crystal & space group & case & theory & remark & result & measured \\
\hline
Pr7P5Te & Cmcm, no. 63 & - & DFT (r2SCAN) & - & crystal elongation from the Wulff construction 1.05; flatness of the equilibrium crystal habit 1.02; proportion of the equilibrium particle surface occupied by the dominant facet type 54 %; area-weighted mean surface energy from the Wulff construction 0.75 J/m^2; E_form (5 nm NP) -1.466 eV atom⁻¹; sphericity of the Wulff shape 0.85 & - \\
Li2MgGeO4 & Pc & - & DFT (r2SCAN) & - & computed band gap 4.74 eV & Li2MgGeO4 (orthorhombic Pmn2_1, Pmn21): band gap = 5.47 eV (powder, 300 K, diffuse reflectance spectroscopy) \\
yttrium thiophosphate & P-1, no. 2 & - & G0W0 from r2SCAN & - & computed Eg (G0W0) 3.60 eV & - \\
ternary skutterudite Rh2Ge3S3 & - & (10-14) slab & DFT (r2SCAN) & - & specific surface energy 1.13 J/m^2 & - \\
Hf4TiN4 & I4/m & - & r2SCAN+rVV10 & the magnetic order is undecided & magnetic moment per atom 0.03 μB/atom & - \\
GaCdSbS & Pca21, no. 29 & - & hybrid DFT (HSE06) & - & computed band gap 1.40 eV & - \\
RuHg7As16 & P1 & - & hybrid DFT (HSE06) & - & computed band gap 0.24 eV & - \\
Sc36Co13In5 & C2/m & - & DFT (r2SCAN) & - & bulk modulus B 74 GPa & - \\
Hf6ScN & C2/c, no. 15 & dilute-limit Mn incorporation & DFT (r2SCAN) & - & dilute heat of solution of Mn 0.32 eV; Mn dissolution enthalpy under solute-saturated conditions 0.61 eV; Mn-induced volume change per dopant atom -6.8 Å^3 & - \\
Bi4GaIn3 & P-43m, no. 215 & (210) slab & r2SCAN+rVV10 & - & specific surface energy 0.45 J/m^2 & - \\
TiEr8Eu7Te16 & R-3m, no. 166 & - & r2SCAN+rVV10 & 4f levels left out & computed band gap 0.00 eV & - \\
Ga3MgCe & I-4m2, no. 119 & (112) slab & r2SCAN+rVV10 & - & specific surface energy 1.00 J/m^2 & - \\
Ti3O & P312, no. 149 & - & DFT (r2SCAN) & - & bulk modulus B 166 GPa & - \\
GaCsP & Immm, no. 71 & - & DFT (r2SCAN) & - & volumetric mass density 3.91 g cm⁻³; signed distance to the hull of all other phases (positive above) 37 meV/atom; atomization energy per atom 2.79 eV atom⁻¹ & - \\
copper germanium sulphide & Imm2, no. 44 & (101) slab, slab: large & BEEF-vdW, on RPBE's structures & - & adsorption energy ΔE_H calculated with the BEEF-vdW functional -0.29 eV & - \\
La2Ni9Al & Cmmm & (111) surface & DFT (r2SCAN) & - & specific surface energy 1.79 J/m^2 & - \\
VMgSi2O6 & C2/c, no. 15 & - & r2SCAN+U & - & volumetric mass density 3.41 g cm⁻³; signed distance to the hull of all other phases (positive above) 21 meV/atom & - \\
Bi2AsSe2 & C2/m, no. 12 & - & hybrid DFT (HSE06) & - & computed band gap 0.41 eV & - \\
Ba3Bi2P4O16 & C2/c, no. 15 & (100) slab & DFT (r2SCAN) & - & specific surface energy 0.51 J/m^2 & - \\
SnCaAs2 & I-42d, no. 122 & - & HSEsol & - & computed band gap 1.34 eV & - \\
MgY2Ge2 & P4/mbm, no. 127 & - & DFT (r2SCAN) & - & area-weighted mean surface energy from the Wulff construction 1.27 J/m^2; proportion of the equilibrium particle surface occupied by the dominant facet type 42 %; flatness of the equilibrium crystal habit 1; crystal elongation from the Wulff construction 1.16; sphericity of the Wulff shape 0.95; E_form (5 nm NP) -0.656 eV atom⁻¹ & - \\
CoScB2 & Pnma, no. 62 & - & DFT (r2SCAN) & - & cell volume per atom 10.0 A^3/atom & - \\
Al3MnTa2 & R-3m, no. 166 & neutral V(Mn) center, Mn-rich regime & DFT (r2SCAN) & - & formation energy 1.82 eV & - \\
Ni3Na2O5 & C2/m, no. 12 & (10-2) slab & r2SCAN+U+rVV10 & - & electron work function 4.69 eV & - \\
ZrO2 & P42/nmc & - & hybrid DFT (HSE06) & - & magnetic moment per atom 0.00 μB/atom & - \\
AgAsO3 & R-3 & - & HSE06 with spin-orbit coupling where it matters, at 300 K & - & m*_DOS,h (HSE06) 7.61 m0 & - \\
AlZn3Zr2 & R-3m, no. 166 & - & DFT (r2SCAN) & - & shear modulus G 75 GPa; Young's modulus E 186 GPa & - \\
Mg5Te4S & I-4, no. 82 & - & the study of doping limits (r2SCAN+rVV10, against HSE06's band edges) & - & Fermi-level limit for hole doping, measured upward from the top of the valence band 0.41 eV; n-type doping limit below the conduction band minimum -0.18 eV & - \\
HgAg2SiSe3S & P1, no. 1 & - & DFT (r2SCAN) & - & bulk modulus B 43 GPa & - \\
V4SiC2 & Cmcm, no. 63 & compare: mixture & PBEsol against the same mixture relaxed again & - & E(compound) − E(competing-phase mixture) in PBEsol 54 meV/atom & - \\
Ni2Fe3 & P4/mmm, no. 123 & - & DFT (r2SCAN) & - & crystal elongation from the Wulff construction 1.01; flatness of the equilibrium crystal habit 1; proportion of the equilibrium particle surface occupied by the dominant facet type 39 %; area-weighted mean surface energy from the Wulff construction 2.46 J/m^2; E_form (5 nm NP) 0.149 eV atom⁻¹; sphericity of the Wulff shape 0.95 & - \\
Zn2NiSr3 & Pnma, no. 62 & - & r2SCAN+rVV10 & the magnetic order is undecided & site magnetic moment (max.) 0.07 μB; Js 0.02 T; spin polarization ratio at the Fermi energy (absolute value) 2 % & - \\